{"formula": "ZnSr2PAs", "sg": "Cmc21, no. 36", "case": "(110) facet, 8.2 Å thick film", "xc": "HSE06", "IP [eV]": 3.34}
{"formula": "YTaGe", "sg": "I4/mmm", "case": "neutral Ta vacancy, 30-atom cell, from the pure elements", "xc": "r2SCAN+SOC", "remark": "doubtful: it includes the strain energy of another functional's geometry", "defect formation enthalpy ΔH_f [eV]": 2.07}
{"formula": "Al5Co2", "sg": "P63/mmc, no. 194", "case": "gallium dopant on a cobalt site (12-fold site), 1/8 substitution", "xc": "HSEsol", "density of states N(E) averaged over approximately E_F ± 0.4 eV [states/eV per atom]": 0.261}
{"formula": "TaLa2N3O", "sg": "Immm, no. 71", "case": "neutral tantalum-site vacancy, 35 atoms/cell", "xc": "r²SCAN", "average outward movement of the atoms coordinating the defect site [Å]": 0.099, "largest displacement of a host atom [Å]": 0.224}
{"formula": "RbCsTe", "sg": "P4/nmm, no. 129", "xc": "PBEsol", "V/N [A^3/atom]": 53.1}
{"formula": "MnFeAl4", "sg": "P4/mmm", "xc": "r²SCAN", "net spin moment [μB/atom]": 0.36}
{"formula": "TaMnGe", "sg": "P-62m", "case": "(10-10) surface, 16.7 Å film", "xc": "HSE12s", "theoretical energy gap [eV]": 0.00}
{"formula": "CoIrZr2", "sg": "Cmcm, no. 63", "xc": "HSE06", "theoretical energy gap [eV]": 0.00}
{"formula": "TlAuS2", "sg": "P4/mbm, no. 127", "case": "silicon dopant on a thallium site, 1/8 substitution", "xc": "PBEsol", "ΔE_sub [eV]": 2.45}
{"formula": "MgV2O2F8", "sg": "C2/m", "case": "sheet, 2 layers", "xc": "rVV10", "cleaving energy [J m-2]": 0.18}
{"formula": "wurtzite-derived Zn2PN3", "case": "antimony dopant on a nitrogen site (next to 1 P), 1/18 substitution", "xc": "PBEsol", "ΔE_sub [eV]": 5.71}
{"formula": "Au2Ca", "sg": "Imma, no. 74", "case": "neutral oxygen at an interstitial site, 24 atoms/cell", "xc": "r²SCAN", "density of states N(E) averaged over approximately E_F ± 0.4 eV [states/eV per atom]": 0.275}
{"formula": "Ni2PdCo3", "sg": "P4/mmm, no. 123", "case": "(101) facet, 7.3 Å thick film", "xc": "vdW-DF2", "WF [eV]": 4.60}
{"formula": "Ca6SnSiNF", "sg": "F-43m", "xc": "PET-MAD-S 1.6 (machine-learned potential)", "enthalpy of formation [eV per atom]": -1.34}
{"formula": "Na3CoO2", "sg": "P42/mnm", "case": "(100) surface, 13.9 Å film", "xc": "HISS", "E_vac − E_CBM [eV]": 1.52}
{"formula": "MnRb2F5", "sg": "P4/mmm, no. 123", "xc": "PBE0", "theoretical largest energy gap near the Fermi level [eV]": 4.963, "theoretical occupied-unoccupied gap [eV]": 4.963, "largest local spin magnetic moment μ_spin [μ_B]": 3.459, "lab value": "ordered moment 3.3 μB (for Mn, give or take 0.1, by neutron diffraction, on a powder)"}
{"formula": "InCaCsBr6", "sg": "P312, no. 149", "case": "rubidium dopant on a cesium site, 1/6 substitution", "xc": "HSE06", "cell parameter a [Å]": 7.317, "lattice parameter c [Å]": 8.025, "average distance from the dopant site to its 6 nearest neighbors [Å]": 3.599, "volume change per atom [%]": -1.034}
{"formula": "Pd3Si4", "sg": "C2/m, no. 12", "xc": "PBEsol", "remark": "doubtful: two programs disagree under PBEsol", "optical constant n at 193 nm": 1.638}
{"formula": "InAl2Sb3", "sg": "Pm", "case": "neutral In-on-Al antisite (site 1 of 4), 48-atom cell, from the pure elements", "xc": "r2SCAN+D3(BJ)-ATM", "remark": "doubtful: it includes the strain energy of another functional's geometry", "defect formation enthalpy ΔH_f [eV]": 0.06}
{"formula": "W6Ta", "sg": "I4/mmm, no. 139", "case": "(001) facet, 11.1 Å thick film", "xc": "r2SCAN-L", "WF [eV]": 4.11}
{"formula": "Cu4Co3", "sg": "R3m, no. 160", "xc": "PBEsol", "minimum optical phonon frequency ω_min at the Γ point (imaginary modes negative) [cm⁻¹]": 56.23}
{"formula": "Ta2ZnO6", "sg": "P42/mnm, no. 136", "case": "(001) facet, 9.2 Å thick film", "xc": "HSE06", "mean nearest-neighbor separation [Å]": 1.866, "slab thickness d between the centres of the outermost atoms [Å]": 8.624, "shortest interatomic distance d_min [Å]": 1.853}
{"formula": "Ga6Co5Fe", "sg": "Immm, no. 71", "case": "(001) facet, 6.0 Å thick film", "xc": "HISS", "net spin moment [μB/atom]": 0.94}
{"formula": "Hf4IrPd", "sg": "P4/mcc", "case": "Pt substituting for Pd, 1 in 4", "xc": "r²SCAN", "ΔE_sub [eV]": -1.09}
{"formula": "GdO2", "sg": "C2/m, no. 12", "case": "(010) facet, 7.8 Å thick film", "xc": "r²SCAN", "specific surface energy [J m-2]": 1.32}
{"formula": "AlGaNP", "sg": "P3m1, no. 156", "case": "neutral gallium-site vacancy, 36 atoms per supercell, pure elements as reference", "xc": "LDA", "remark": "doubtful: it includes the strain energy of another functional's geometry", "defect formation enthalpy ΔH_f [eV]": 3.27}
{"formula": "HfSe3", "sg": "P21/m, no. 11", "case": "magnesium dopant on a hafnium site, 25% Mg-doped", "xc": "r2SCAN+rVV10", "cell parameter a [Å]": 5.449, "lattice parameter b [Å]": 3.738, "lattice parameter c [Å]": 9.783, "average distance from the dopant site to its 8 nearest neighbors [Å]": 2.988, "volume change per atom [%]": 4.558}
{"formula": "Cu4PdNb", "sg": "F-43m, no. 216", "case": "neutral niobium-site vacancy, 24 atoms per supercell, pure elements as reference", "xc": "rev-vdW-DF2", "remark": "doubtful: it includes the strain energy of another functional's geometry", "defect formation enthalpy ΔH_f [eV]": 1.70}
{"formula": "Zn5Au7La", "sg": "C2, no. 5", "case": "neutral oxygen at an interstitial site, 26 atoms/cell", "xc": "r²SCAN", "density of states N(E) averaged over approximately E_F ± 0.4 eV [states/eV per atom]": 0.300}
{"formula": "AgZnTe2", "sg": "I-42d", "case": "(110) surface, 8.8 Å film", "xc": "vdW-DF2", "density of states N(E) averaged over approximately E_F ± 0.2 eV [states/eV per atom]": 0.704}
{"formula": "HfV2O7", "sg": "Pa-3", "case": "As substituting for O (next to 2 V), 1 in 28", "xc": "PBEsol", "theoretical largest energy gap near the Fermi level [eV]": 1.240, "theoretical occupied-unoccupied gap [eV]": 0.000}
{"formula": "IrNb", "sg": "P4/mmm, no. 123", "case": "tantalum dopant on an iridium site, 1/16 substitution", "xc": "HSE06", "remark": "doubtful", "ΔE_sub [eV]": 1.09}